First-principles data

1. ordered GaSe₀.₇₅S₀.₂₅ (space group Pm, #6): vdW-DF-cx computed E_g^dir 0.97 eV
2. Cr1 K1 S4 Sn1 (space group Pm, #6): HSE06 computed E_g^dir 2.37 eV
3. LiNbO3-type magnesium metastannate: HSE06 computed E_g^dir 4.32 eV
4. As2 B1 In1 (space group I4̄2d, #122): HSE06 computed E_g^dir 1.35 eV
5. NaOH (sodium hydroxide) (space group P4/nmm, #129): HSE06 computed E_g^dir 5.38 eV
6. Cu1 K3 O8 W2 (space group P1̄, #2): HSE06 computed E_g^dir 4.03 eV
7. LuO(OH)·H₂O (space group P2₁, #4): r²SCAN+D4 computed E_g^dir 4.45 eV
8. As1 Bi2 Nb1 O8 (space group I4̄, #82): HSE06 computed E_g^dir 4.58 eV
9. Ac2 Br3 Cl1 F2 (space group P3m1, #156): HSE06 computed E_g^dir 5.53 eV
10. As1 Ga1 Te2 Zn2 (space group Imm2, #44): r²SCAN+rVV10 computed E_g^dir 1.09 eV
11. Nb2 O11 Sr1 V2 (space group Cm, #8): HSE06 computed E_g^dir 3.70 eV; vs experimental value: band gap = 2.01 eV (powder, UV-vis diffuse reflectance)
12. Cs2 Hg1 O2 (space group I4/mmm, #139): HSE06 computed E_g^dir 3.63 eV
13. O2 Se1 Zn3 (space group Cmc2₁, #36): HSE06 computed E_g^dir 2.32 eV, theoretical density 5.73 g/cm³, formation energy with respect to competing phases 80 meV per atom
14. anatase-type zirconia (space group I4₁/amd, #141): HSE06 computed E_g^dir 5.78 eV; vs experimental value: ZrO2 (monoclinic, P21/c): smallest direct gap = 5.3 eV (electron energy loss spectroscopy)
15. Al1 O5 Re1 (space group Cc, #9): HSE06 computed E_g^dir 3.58 eV
16. Br1 Cl5 Lu2 O1 (space group Cm, #8), nonmagnetic calculation: rev-vdW-DF2 computed E_g^dir 2.34 eV
17. Mo1 P2 Se2 (space group P6₃/mmc, #194): HSE06 computed E_g^dir 1.95 eV
18. Ca2 O12 Rb2 W3 (space group P2₁2₁2₁, #19): HSE06 computed E_g^dir 6.41 eV
19. Li₂TeO₃ (lithium tellurite) (space group C2/c, #15): r²SCAN+rVV10 computed E_g^dir 4.10 eV
20. ordered In₀.₂₅Al₀.₇₅As (space group I4̄2m, #121): HSE06 computed E_g^dir 2.17 eV
21. Au2 Se1 Xe1 (space group P4/nmm, #129): HSE06 computed E_g^dir 1.20 eV
22. Tl2FeIF4 (space group Amm2): HSE06 computed E_g^dir 1.39 eV
23. Br2 Cl2 Te1 (space group P2/c, #13): HSE06 computed E_g^dir 3.14 eV
24. Cs1 Hf1 Li1 Se3 (space group Cmcm, #63): HSE06 computed E_g^dir 1.94 eV
25. zinc-blende BeS (space group F-43m): HSE06 computed E_g^dir 6.80 eV
26. LiCaAlN2 (space group P21/c): r²SCAN+rVV10 computed E_g^dir 3.26 eV
27. YbAl₂S₄ (ytterbium thioaluminate) (space group Cccm, #66): HSE06 computed E_g^dir 3.27 eV
28. Br1 Lu1 O3 Ti1 (space group C2/m, #12): HSE06 computed E_g^dir 4.23 eV
29. Li4MnZr2I12 (space group P-31m): r²SCAN+rVV10 computed E_g^dir 0.29 eV
30. As2 Cd1 Li4 (space group R3m, #160): HSE06 computed E_g^dir 1.17 eV
31. LiNbO3-type zinc metastannate: HSE06 computed E_g^dir 3.20 eV, theoretical density 6.87 g/cm³, formation energy with respect to competing phases 42 meV per atom; vs experimental value: band gap = 3.4 eV
32. Al1 O13 Pb4 Sb3 (space group R3m, #160): r²SCAN computed E_g^dir 2.21 eV